DFT results

Formula & Symmetry & System & Theory & Remark & Theoretical energy gap [eV] & measured \\
\hline
RhGe₄ & P3₁21, trigonal & - & PBEsol & - & 0.00 & band gap 0 eV (hexagonal, a metal, no gap) \\
Ru₄RhPt₃ & P4mm, tetragonal & (110) face, 9.5 Å thick layer & HISS & - & 0.00 & - \\
TiTaSn & - & slab cut parallel to the (001) plane, thickness of about 7 Å, with substitution of the outermost Sn by Al & HISS & - & 0.00 & - \\
AuSn3Sb & P21/c & (001) surface, 12.0 Å film & HISS & - & 0.00 & - \\
Mg2IrAl3 & P63/mmc & - & HSE06 & - & 0.00 & - \\
WTaAs₃ & C2/m, monoclinic & (100) face, 22.1 Å thick layer & HSE12s & - & 0.00 & - \\
CuSbSF₂ & Cmcm, orthorhombic & - & HSE06 & - & 3.09 & - \\
Ti3MoAlCo & Amm2 & - & optPBE-vdW & - & 0.00 & - \\
Cs₂AsF₅ & I4mm, tetragonal & (100) face, 9.9 Å thick layer & r2SCAN & - & 5.09 & - \\
TiTa₅Ni₂ & P4̄m2, tetragonal & - & HSE06 & - & 0.00 & - \\
TiZn & P4/mmm & - & r²SCAN+rVV10 & - & 0.00 & - \\
WCr₂ & P6₃/mmc, hexagonal & (101̄0) face, 8.2 Å thick layer & HISS & - & 0.00 & - \\
TaW3 & - & (010) film, about 9 Å thick ({110} on the underlying cubic axes) & HSE06 & - & 0.00 & - \\
Ba₂Cu₂O₃ & - & slab cut parallel to the (100) plane, ~13 Å thick, indexed on the ordered crystal's axes, outermost Ba replaced by Sr & HSE06 & - & 3.17 & - \\
TiWPt₂Si₄ & P2/m, monoclinic & - & PBEsol & - & 0.00 & - \\
alpha-ruthenium tetraphosphide & P2₁/c, monoclinic & (010) face, 9.3 Å thick layer & GW (G₀W₀@r²SCAN) & - & 0.92 & bulk RuP4 (r, CdP4 type, P21/c): band gap 0.38 eV (powder, 300 to 500 K, thermal gap, twice the resistivity activation energy, resistivity vs temperature) \\
MgPb₄Se₅ & C2/m, monoclinic & (100) face, 6.1 Å thick layer & LDA & - & 1.01 & - \\
SnTiO₃ & P2₁/m, monoclinic & - & PBEsol & - & 2.02 & SnTiO3 (R-3): band gap 1.82 eV (powder, diffuse reflectance) \\
BeCd2SeTe2 & Imm2 & - & r2SCAN & - & 1.34 & - \\
LiCaBi & Pnma & (100) surface, 15.4 Å film & HSE12s & - & 0.86 & - \\
InGaAl₁₀N₁₀As₂ & P1, triclinic & - & HSE06 & doubtful & 0.27 & - \\
LaIrSn₃ & I4mm, tetragonal & (100) face, 9.5 Å thick layer & PBEsol & - & 0.00 & - \\
BaPt2Al2 & P4/nmm & (100) surface, 8.9 Å film & HSE06 & - & 0.00 & - \\
ScRu₂Bi & Fm3̄m, cubic & - & HSE12s+SOC & - & 0.00 & - \\
NbVS₅ & P2₁/m, monoclinic & free-standing 2D crystal, 1-layer slab & HSE06+D3(BJ) & - & 0.00 & - \\
ordered Hg₀.₂₅Zn₀.₇₅Te & Cm, monoclinic & - & HSE06 & - & 1.41 & - \\
VW₂CN₂ & P6̄m2, hexagonal & (112̄0) face, 4.3 Å thick layer & optB88-vdW & - & 0.00 & - \\
Cu₂Cd₃HgGa₂Se₈ & C2, monoclinic & - & HSE06 & - & 1.11 & - \\
ScAuCuGa & F4̄3m, cubic & (110) face, 6.7 Å thick layer & r2SCAN & - & 0.00 & - \\
BaIn₄Ge₂ & P4₂/mnm, tetragonal & - & SOGGA & - & 0.00 & - \\
Co₂NiIr₂Al₅ & Cm, monoclinic & - & PBEsol & - & 0.00 & - \\
Ta2Pt4Ni3 & C2/m & (001) surface, 7.5 Å film & HISS & - & 0.00 & - \\